Computed values

As measured, CaF2 (cubic, Fm-3m) at ambient pressure has a thermal conductivity of 9.71 W/(m K) (single crystal, 309 K). CaF2 (space group Fm-3m) (at 4 GPa) was studied in PBEsol, where its lowest optical phonon frequency at Γ (imaginary shown as negative) equals 282.2 cm^-1, its mean κ_lat (T = 300 K) equals 13.61 W/mK and its average κ_L at 300 K (isotopically pure) equals 13.70 W/mK.
Within PET-OMAD-S (machine-learned potential), L21 AlHfPd2 (external pressure of 16 GPa) is found to have an average volume per atom of 14.7 Å³/atom.
Ba2IP (space group R-3m, rhombohedral) was studied in PBEsol, where its average volume per atom equals 38.7 Å³/atom.
Within rev-vdW-DF2, Sc2AlN3 (space group Immm) is found to have a calculated minimum direct band gap of 1.599 eV.
In the lab, ClLi (Fm-3m) shows a band gap of 9.5 eV (NaCl structure, approximate value). B1 ClLi was studied in GW (G0W0@PBE), where its calculated minimum direct band gap equals 9.247 eV.
D022 Al3Ti ((001) in-plane biaxial strain of -0.75%) was studied in PBE, where its lowest optical phonon frequency at Γ (imaginary shown as negative) equals 199.9 cm^-1.
Within LDA, AgAl3 (space group P4/mmm, tetragonal) is found to have a formation enthalpy of -0.04 eV atom⁻¹.
In experiments on CTa (Fm-3m), the volume is 11.04 Å³/atom (diffraction). Within PBEsol, B1 CTa is found to have an average volume per atom of 10.9 Å³/atom.
Measurements on PbSe (Fm-3m) find a volume of 28.45 Å³/atom (120 K, diffraction). Within PET-OMAD-S (machine-learned potential), clausthalite (PbSe) is found to have an average volume per atom of 28.4 Å³/atom.
Within PET-MAD-S 1.6 (machine-learned potential), Si5Sn (space group I-4m2, tetragonal) (+3% biaxial strain in (001), no Poisson relaxation) is found to have an elastic strain energy of 20.73 meV atom⁻¹ and a mean biaxial stress (tension positive) of 4.672 GPa.
half-Heusler AgAsMg was studied in LDA, where its calculated energy gap equals 0.00 eV.
Experiment gives TiCu (P4/mmm) a volume of 14.08 Å³/atom (diffraction). Within r²SCAN, δ-TiCu (space group P4/mmm) is found to have an average volume per atom of 14.0 Å³/atom.